Computed values

| Crystal | Functional | Result | experimental value |
|---|---|---|---|
| cubic perovskite SrRuO3 | HSE06 hybrid DFT | total magnetic moment per atom 0.40 μ_B/atom | SrRuO3 (orthorhombic distorted perovskite (GdFeO3 type), Pnma): saturation moment per atom 0.28 μB (high-field magnetization) |
| greenockite (CdS) | DFT (PBE) | theoretical lowest direct bandgap 1.072 eV | band gap 2.4 eV (295 K) |